Simulation summary

[DFT (r2SCAN)] zinc blende BP: atomic volume = 11.7 A^3/atom [experiment: volume = 11.68 Å³/atom (diffraction)]
[DFT (r2SCAN)] AlB2C in R-3m: atomic volume = 8.8 A^3/atom
[DFT (r2SCAN)] SrKP in Pnma: atomic volume = 31.9 A^3/atom
[DFT (PBEsol)] Ca2NiRhH6 in Fm-3m: atomic volume = 8.9 A^3/atom